DFT-PBE predicts that Ruddlesden–Popper Ti2Sr3O7 (space group I4/mmm) has a conduction-band effective mass of 0.62 mₑ.
DFT-PBEsol gives Zn4Te3S (space group P1) an a-axis lattice constant of 4.157 Å, a length of lattice vector b of 7.179 Å, a c-axis length of 7.986 Å, a density of 5.511 g/cm3 and a nearest-neighbor distance averaged over all atoms of 2.475 Å.
DFT-PBEsol predicts that Co4VZrSi4 (space group C2/m) has a density of 6.411 g/cm3, a nearest-neighbor distance averaged over all atoms of 2.313 Å, an a-axis lattice constant of 10.30 Å, a length of lattice vector b of 3.633 Å, a c-axis length of 7.241 Å and a cell angle beta (conventional cell) of 110.4 degrees.
DFT-PBE predicts that ZrTiPb2 (space group Pmma) (+1% uniaxial strain along [100]) (remark: doubtful) has a strain energy per atom of 0.475 meV per atom and a uniaxial stress σ (positive in tension) of 0.619 GPa.
PW91 gives AgLiP2S6 (space group C2) (-1.5% biaxial strain parallel to (010)) a theoretical minimum direct band gap of 1.559 eV.
TPSS predicts that NbSnS2Se2 (space group P-6m2) (at 6 GPa) has a theoretical bandgap energy of 0.0 eV.
DFT-PBE gives a sheet of SnBiSbS4 (remark: doubtful) a conduction band minimum below the vacuum level of 5.2 eV.
LAK predicts that Ti (space group Fm-3m) has a DOS near EF (about ±0.2 eV) of 1.479 states/eV per atom, an average Fermi velocity of 3.310 10⁵ m/s, a ħω_p (directional average) of 5.051 eV and a direction-averaged resistivity scaling figure of merit (ρ0λ) of 7.067 10⁻¹⁶ Ω m². Measurements on Ti (P63/mmc) find a plasma energy of 2.52 eV (Drude fit by eye to infrared optical constants).